{"formula": "EuMg2Sb2", "sg": "No. 164", "case": "at p = 6 GPa", "xc": "GGA-PBE", "magnetic moment [Bohr magnetons per atom]": 1.40, "measured": "EuMg2Sb2 (trigonal CaAl2Si2-type, P-3m1) at ambient pressure: saturation moment per atom 1.4 μB (single crystal, in a saturating field, 1.8 K, isothermal magnetization up to 5.5 T)"}
{"formula": "WN2", "sg": "No. 187", "case": "uniaxial [1-100] strain of +2%, laterally clamped", "xc": "GGA-PBE", "remark": "without LO-TO splitting", "maximum zone-center phonon frequency (no LO-TO splitting) [cm-1]": 1026}
{"formula": "In6TeSSe4", "case": "2D sheet, ΔL/L0 = +3.2% along the in-plane direction orthogonal to a shortest lattice vector, other dimensions clamped", "xc": "GGA-PBE", "calculated VBM–CBM gap [eV]": 1.16}
{"formula": "TaNbP2", "sg": "No. 187", "case": "(0001) biaxial strain, ε = +1.5%", "xc": "revPBE", "remark": "doubtful", "density of states N(E) averaged over approximately EF ± 0.2 eV [states/eV per atom]": 0.197}
{"formula": "B2NP", "sg": "No. 160", "xc": "r²SCAN", "conduction-band effective mass [m0]": 0.40}
{"formula": "InGa2P3", "sg": "No. 119", "case": "(110) biaxial strain, ε = +1.5%", "xc": "GGA-PBEsol", "total energy per atom referenced to zero strain [meV/atom]": 3.434, "half-trace of the in-plane stress tensor (compression negative) [GPa]": 1.723}
{"formula": "Co3NiGeSi3", "sg": "R3", "case": "+2% biaxial strain in the (0001) plane", "xc": "GGA-PBEsol", "V/N [Å³ per atom]": 11.3}
{"formula": "NbTaC2", "sg": "No. 123", "xc": "LDA", "density of states N(E) averaged over approximately EF ± 0.2 eV [states/eV per atom]": 0.343, "average electron speed at the Fermi level [10⁵ m/s]": 8.436}
{"formula": "CsLaO2", "sg": "P4mm", "xc": "LDA", "remark": "doubtful", "directionally averaged hole effective mass (harmonic mean) [m0]": 1.624}
{"formula": "CsTlF3", "sg": "Pm-3m", "xc": "GGA-PBE", "V/N [Å³ per atom]": 21.9}
{"formula": "MnCoAs4", "sg": "No. 10", "case": "(001) biaxial strain, ε∥ = +2%, ε⊥ = 0", "xc": "LDA", "magnetic moment [Bohr magnetons per atom]": 0.13}
{"formula": "Na2O", "sg": "No. 224", "xc": "HSE06@PBE", "calculated VBM–CBM gap [eV]": 2.04}
{"formula": "In2AsSb", "sg": "No. 156", "case": "using the In2PSb cell parameters", "xc": "GGA-PBE", "C44 [GPa]": 17.18}
{"formula": "Ti3VSi2Ge2", "sg": "No. 47", "case": "at p = 12 GPa", "xc": "GGA-PBE", "V/N [Å³ per atom]": 13.9}
{"formula": "α-Ti", "sg": "P63/mmc", "case": "+1.5% biaxial strain in the (0001) plane", "xc": "MEAM (force field)", "total energy per atom referenced to zero strain [meV/atom]": 4.463, "half-trace of the in-plane stress tensor (compression negative) [GPa]": 2.624}
{"formula": "Li4SrSe2I2", "sg": "No. 123", "case": "uniaxially strained by +1% along [110]", "xc": "mBJ", "calculated VBM–CBM gap [eV]": 2.96}
{"formula": "Pb2ZrSnO6", "sg": "No. 38", "xc": "GGA-PBEsol", "V/N [Å³ per atom]": 14.1}
{"formula": "MnGeO3", "sg": "No. 161", "xc": "GGA-PBE", "formation energy per atom [eV/atom]": -1.46}
{"formula": "TiCo3", "sg": "No. 139", "xc": "PET-OMat-S (machine-learned potential)", "V/N [Å³ per atom]": 11.6, "measured": "TiCo3 (Pm-3m): volume 11.38 Å³/atom (diffraction)"}
{"formula": "Mn2Fe2Co", "sg": "No. 8", "case": "(001) biaxial strain, ε = +1.2%", "xc": "GGA-PBEsol", "remark": "doubtful", "longest Fe bond length in the first coordination shell [Å]": 2.472, "out-of-plane strain normal to (001) [%]": -0.683}
{"formula": "cubic BaCl2", "case": "uniaxially strained by +0.5% along [001]", "xc": "GGA-PBEsol", "mass density [g/cc]": 3.636, "mean NN distance [Å]": 3.137, "shortest Cl nearest-neighbour distance [Å]": 3.137, "longest Cl bond length in the first coordination shell [Å]": 3.137, "average transverse strain [%]": -0.141, "measured": "unstrained BaCl2 (orthorhombic, Pnma): density 3.86 g/cm³ (298 K)"}
{"formula": "NaAuC2N2", "sg": "R-3", "case": "at 2.5 GPa", "xc": "r²SCAN", "calculated smallest direct gap [eV]": 1.225}
{"formula": "CaCdAlSi2", "sg": "P3m1", "xc": "MACE-MPA-0 (machine-learned potential)", "frequency of the lowest Γ-point optical mode (negative values denote imaginary frequencies) [cm-1]": 88.22}
{"formula": "RuSe2", "sg": "No. 58", "xc": "mBJ", "calculated smallest direct gap [eV]": 1.384}